BaSm2CuO5 (P4/mbm) by DFT (r2SCAN) → V/N 14.1 Å³/atom; vs lab value: BaSm2CuO5 (Pnma): volume = 14.42 Å³/atom (diffraction)
V2O5 (P-62m) by r²SCAN+rVV10 → ρ 2.89 g/cm^3, energy above the convex hull of competing phases 216 meV per atom, cohesive energy E_c 5.74 eV atom⁻¹; vs lab value: V2O5 (Pmmn): density = 3.36 g/cm³ (293 K), cohesive energy = 5.68 eV per atom (atomization enthalpy at 298 K, from measured heats, thermochemical cycle)
K4LiBi11Fe12O38 (F-43m) by r²SCAN+rVV10 → V/N 14.4 Å³/atom
BaFe2O4 (Cmc21) by DFT (r2SCAN) → ΔH_f -2.18 eV atom⁻¹
LiBe4P3 (R-3m) by AFQMC on cohesion (against r²SCAN) → ΔE_coh (AFQMC − DFT) -0.05 eV atom⁻¹
FeIr4Al3 (P4/mmm) by DFT (r2SCAN) → shear modulus G 126 GPa, elastic modulus 325 GPa
La2SbO5 (Pnma) by r²SCAN+rVV10 → ρ 6.53 g/cm^3, energy above the convex hull of competing phases 28 meV per atom, cohesive energy E_c 6.22 eV atom⁻¹
MgBeTe2 (I-42d) by derived from diffusion Monte Carlo on cohesion (with LDA's fixed nodes) and from the RPA on formation and cohesion (on r²SCAN's orbitals) → RPA underbinding in the cohesive energy 0.19 eV atom⁻¹
BeMnAlBO6 (C2) by hybrid DFT (HSE06) → ΔH_f -2.42 eV atom⁻¹
InSnSiSb (Pc) by r²SCAN+rVV10 → ΔH_f -0.02 eV atom⁻¹
Ca3HfO5 (P63/mmc) by DFT (r2SCAN) → ρ 4.81 g/cm^3, energy above the convex hull of competing phases 235 meV per atom, cohesive energy E_c 6.20 eV atom⁻¹
TiRuTeO7 (C2) by r²SCAN+rVV10 → ΔH_f -1.77 eV atom⁻¹
Na2NbSe3 (P-1) by r²SCAN+rVV10 → ρ 4.62 g/cm^3, energy above the convex hull of competing phases 48 meV per atom, cohesive energy E_c 3.98 eV atom⁻¹
FeGaB (Pnma) by DFT (r2SCAN) → magnetic moment per atom 0.00 μB/atom
Ti2CuZn3 (P63/mmc), (10-10) surface by DFT (r2SCAN) → surface energy per unit area 1.72 J/m²
InNbO3 (Pbca) by DFT (r2SCAN) → ρ 5.60 g/cm^3, energy above the convex hull of competing phases 23 meV per atom, cohesive energy E_c 5.80 eV atom⁻¹
NbVTe5 (Cmcm), without spin polarization by r²SCAN+rVV10 → ΔH_f -0.30 eV atom⁻¹
NaYGe (P63/mmc) by DFT (r2SCAN) → V/N 23.0 Å³/atom
cubic FeS2 by DFT (r2SCAN) → ρ 5.05 g/cm^3, energy above the convex hull of competing phases 11 meV per atom, cohesive energy E_c 4.03 eV atom⁻¹; vs lab value: density = 5.02 g/cm³ (pyrite), cohesive energy = 1152.1 kJ/mol (298 K)
As2Te3 (P21/m), without spin polarization by r²SCAN+rVV10 → computed direct gap E_g^dir 0.28 eV; vs lab value: As2Te3 (monoclinic, C2/m): band gap = 1.0 eV (0 K)
Fe2PdAl3 (Pmmm) by DFT (r2SCAN) → magnetic moment per atom 0.00 μB/atom
V2AgAl (Pmma) by DFT (r2SCAN) → magnetic moment per atom 0.00 μB/atom
AgTeO3 (R3) by r²SCANh → computed direct gap E_g^dir 2.81 eV, computed E_gap with SO coupling 2.39 eV, ρ 6.53 g/cm^3, energy above the convex hull of competing phases 114 meV per atom
Na3Sc2TiSe6 (P-3m1), double counting: fixed, bands: pbesol, kelvin: 600 by PBEsol+DMFT at 600 K with a fixed double counting → spectral weight on magnetic ions normalised to the total at the poorer edge of the DMFT energy gap, assigned 0 if there is no gap or a broad band sets it 0.00 %